First-principles data

| Formula | Space group | Case | Theory | Average volume per atom [Å^3/atom] | experiment |
|---|---|---|---|---|---|
| Sn4Ga2Pd2SrBa | Amm2, #38 | - | DFT-PBEsol | 24 | - |
| BaPt2B2C | I4/mmm | - | DFT-r2SCAN | 14 | - |
| Al2CuAgTe4 | I-4, #82 | +1% isotropic strain within the (100) plane | r2SCAN+rVV10+SOC | 29 | - |
| In2SnS2Te2 | R3m, #160 | - | r2SCAN+rVV10 | 27 | - |
| MoCaBa2O6 | C2/m, #12 | - | N12 | 14 | MoCaBa2O6 (Fm-3m): volume 14.71 Å³/atom (diffraction) |
| Pd5Li | Cmmm | - | SevenNet-l3i5 (machine-learned potential) | 15 | - |
| stannite copper cadmium germanium sulfide | - | - | DFT (LDA) | 19 | Cu2CdGeS4 (Pmn21): volume 19.85 Å³/atom (diffraction) |
| SnF3 | C2/m, #12 | - | r2SCAN+D3(BJ) | 13 | - |
| SnCdAsSb | I212121, #24 | - | DFT-r2SCAN | 32 | - |
| SnInRhBa | R3m, #160 | - | DFT-PBEsol | 28 | - |
| W2Ni4Al3Ge3 | I4/mmm | - | r2SCAN+rVV10 | 13 | - |
| TiCoNi | Imma | - | DFT-PBEsol | 12 | - |
| BiSbO4 (bismuth antimonate) | I41/a, #88 | - | r2SCAN+rVV10 | 13 | BiSbO4 (C2/c): volume 12.86 Å³/atom (293 K, diffraction) |
| VRh | Pm-3m | - | PET-OMat-S (machine-learned potential) | 14 | VRh (P4/mmm): volume 13.58 Å³/atom (diffraction) |
| B2AsP | Pmc21 | - | PET-MAD-S 1.6 (machine-learned potential) | 13 | - |
| Na6K3As2P | Immm, #71 | -1.5% isotropic strain within the (010) plane | PET-OMat-S (machine-learned potential) | 25 | - |
| InCu2AgSe4 | I-42m, #121 | - | DFT-PBEsol | 23 | - |
| CdMgSSe | R3m, #160 | - | DFT-PBEsol | 25 | - |
| Al2HfO5 | Cmcm | - | DFT-PBEsol | 11 | - |
| In3Zn3Ag3TiZr2 | Cmm2, #35 | - | MACE-MPA-0 (machine-learned potential) | 19 | - |
| VS2 (vanadium disulfide) | R-3m, #166 | -1.6% isotropic strain within the (0001) plane | rVV10 | 17 | - |
| zinc-blende scandium nitride | F-43m, #216 | - | AM05 | 14 | ScN (Fm-3m): volume 11.46 Å³/atom (diffraction) |
| GaPtHf | P-6m2, #187 | - | SCAN+rVV10 | 16 | - |
| Sc2MnNiAu8 | I4/mmm | - | r2SCAN+rVV10 | 17 | - |